crystal	space group	system	functional	remark	result	expt.
K2O4U	I4/mmm	-	HSE06 hybrid DFT	-	E_f -2.79 eV per atom	formation enthalpy -1921 kJ/mol (298.15 K, National Bureau of Standards evaluation of thermochemical measurements)
Mg2CdZnSe4	I-42m	on the lattice of Mg2CdZnS4	GGA-PBEsol	-	computed minimum direct band gap 2.084 eV	-
Au3Sb	I4/mmm	-	vdW-DF-cx	-	E_f 0.05 eV per atom	-
CoCsS2	Immm	-3.6% axial strain along [001] at fixed cross-section	r2SCAN meta-GGA	-	magnetization M 0.94 μB/atom	-
Cs3Li3P2	R-3m	-	HSE06 hybrid DFT	-	lowest optical phonon frequency at Γ (imaginary shown as negative) 33.41 cm^-1	-
Cd4MgO5	I-4	-	MACE-MPA-0 (machine-learned potential)	-	atomic volume 15.9 Å³/atom	-
AsCaMn2N	Cmcm	-	GGA-PBEsol	not the ground state	mass per unit volume 5.949 g/cm3; average nearest-neighbour interatomic distance 2.042 angstrom; a-axis length 3.648 angstrom; lattice constant b 10.46 angstrom; c 6.988 angstrom; average distance from As to its 6 nearest neighbors 2.390 angstrom	-
C3Si2Zr	Imm2	-	PET-OMat-S (machine-learned potential)	without LO-TO splitting	maximum zone-center phonon frequency (no LO-TO splitting) 774 cm^-1	-
C7PbSi6	I-4m2	-	GFN1-xTB (tight binding)	without LO-TO splitting	maximum zone-center phonon frequency (no LO-TO splitting) 750 cm^-1	-
α-PbO2-type GeO2	Pbcn	+1.5% biaxial (001) strain at constant perpendicular cell length	GGA-PBEsol	-	lowest optical phonon frequency at Γ (imaginary shown as negative) 180.0 cm^-1; ⟨ε_∞⟩ 4.777; zero-frequency electronic refractive index (directional average) 2.186	unstrained GeO2 (P42/mnm): electronic permittivity 4.4 (along c); unstrained GeO2 (amorphous): refractive index 1.607 (at 589 nm)
HfO8P2Sr	P-3m1	-	DD-r2SCANH	-	computed electronic band gap 7.97 eV	-
TiZrNb2Si2	I4mm	-	MACE-MPA-0 (machine-learned potential)	-	atomic volume 17.4 Å³/atom	-